wurtzite InP, (10-10) surface plane, thickness t = 3.6 Å by LDA → electron affinity 3.73 eV; vs observed: InP (zincblende, F-43m): electron affinity = 4.38 eV